DFT results

Formula, Space group, System, Theory, Volume [Å³/atom], measured
monoclinic Mg7CuO8, P2/m, -, PET-OMat-S (machine-learned potential), 10, -
InAlO3, R3c, +1.5% biaxial strain in the (0001) plane, DFT-PBEsol, 10, -
wurtzite MgSe, -, -, vdW-DF-cx, 26, -
quartz-type GeO2, -, "biaxial ε_∥ = +1%, (0001) plane", rigid-ion Morse (force field), 17, "unstrained GeO2 (P3121): volume 13.54 Å³/atom (298 K, diffraction)"
ZrO2, P42/nmc, -, optB88-vdW, 11, volume 11.16 Å³/atom (diffraction)
LaPb2TaO6, P4/mmm, -, SevenNet-0 (machine-learned potential), 16, -
tetragonal Sb, I41/amd, -, TPSS, 29, "Sb (R-3m): volume 29.99 Å³/atom (78 K, diffraction)"
monoclinic Ag4PdCuSn2, Pm, "biaxial ε_∥ = +1.5%, (001) plane", PET-OMat-S (machine-learned potential), 18, -
trigonal Mo2SeTe3, P-3m1, "ordered, space group P-3m1, 20% unlike pairs", rev-vdW-DF2, 24, -
tetragonal ScSbO4, I-4, -, revPBE+D3(BJ)-ATM, 24, -
PtCoO2 delafossite, -, at 1.5 gigapascals, DFT-PBEsol, 10, -
tetragonal Co4AgCu3, I4/mmm, -, DFT-PBE, 12, -
demicheleite-(Br) (BiSBr), Pnma, -1.5% biaxial strain in the (100) plane, PET-OMat-S+D3(BJ) (machine-learned potential), 26, unstrained BiSBr (Pnma): volume 26.00 Å³/atom (diffraction)
monoclinic NbS2Cl2, C2/m, under uniaxial strain of -0.8% in the [100] direction, PBE+D3(BJ), 21, unstrained NbS2Cl2 (C2/m): volume 21.90 Å³/atom (diffraction)
tetragonal Sb4PI, P4mm, -, rev-vdW-DF2, 30, -
monoclinic HfZrTi2O8, Pm, under uniaxial strain of +3% in the [010] direction, DFT-PBEsol, 11, -
rhombohedral RuCo2IrSi8, R3m, -, PET-OMat-S (machine-learned potential), 14, -
Pb3CdSe4, C2/m, +1.5% biaxial strain in the (100) plane, rSCAN, 28, -
rhombohedral Sc3InN4, R-3m, "biaxial ε_∥ = -1%, (0001) plane", DFT-PBEsol, 11, -
VCo3Si8, Cmmm, -, GFN1-xTB (tight binding), 14, -
monoclinic Fe2CoNiB4, Pm, "biaxial ε_∥ = +1%, (010) plane", DFT-PBEsol, 8, -
high-temperature hexagonal CsCuCl3, P63/mmc, at 2 GPa, DFT-PBE, 25, CsCuCl3 (P6122) at ambient pressure: volume 26.94 Å³/atom (diffraction)
orthorhombic AlVO4, Cmmm, -, rSCAN, 9, -
orthorhombic NbTa3Si4, Pmmm, at 10 gigapascals, PET-OMAD-S (machine-learned potential), 15, -